Benchmark for Ba3CrN3 (P63/m)

Lattice constant a. In the lab it is 8.201 Å (single crystal, single-crystal X-ray diffraction). Calculations give 8.339 Å with r²SCAN.

Lattice constant c. Measurements give 5.497 Å (single crystal, single-crystal X-ray diffraction). Calculations give 5.443 Å with r²SCAN.